Computed values

fluorite-type PtGa2
functional: DFT (r2SCAN)
volume per atom: 17 Å³ per atom
experimental value: volume 17.21 Å³/atom (diffraction)

CsPbI2Br perovskite (space group P4/mmm)
functional: DFT (PBEsol)
volume per atom: 46 Å³ per atom
experimental value: CsPbI2Br (P21/m): volume 48.16 Å³/atom (295 K, diffraction)

Zr2SiPb (space group Pmn21, #31), -1% strain applied along the [010] axis
functional: DFT (PBEsol)
volume per atom: 21 Å³ per atom

SiCl3 (space group C2/m, #12)
functional: DFT (LDA)
volume per atom: 26 Å³ per atom

ScCu2 (space group P6/mmm), at 3 GPa
functional: vdW-DF-cx
volume per atom: 15 Å³ per atom

MoRh (space group R-3m), +1% biaxial strain in the (0001) plane
functional: PET-OMAD-S (machine-learned potential)
volume per atom: 15 Å³ per atom

PtNiGe2 (platinum nickel germanide) (space group Pmc21, #26), +1% strain applied along the [001] axis
functional: PET-OMat-S (machine-learned potential)
volume per atom: 15 Å³ per atom

Ni2In3 intermetallic (space group P-3m1, #164), under biaxial strain of +1% in the (0001) plane
functional: PET-OMat-S (machine-learned potential)
volume per atom: 18 Å³ per atom
experimental value: unstrained Ni2In3 (P-3m1): volume 17.65 Å³/atom (diffraction)

Cs6OBr4 (space group R-3c)
functional: DFT (PBEsol)
volume per atom: 42 Å³ per atom

wurtzite tin carbide (space group P63mc, #186)
functional: DFT (PBE)
volume per atom: 16 Å³ per atom

ReSSe (space group R3m, #160)
functional: optB88-vdW
volume per atom: 19 Å³ per atom

Hf3TiSi4 (space group Cmmm)
functional: MACE-MPA-0 (machine-learned potential)
volume per atom: 18 Å³ per atom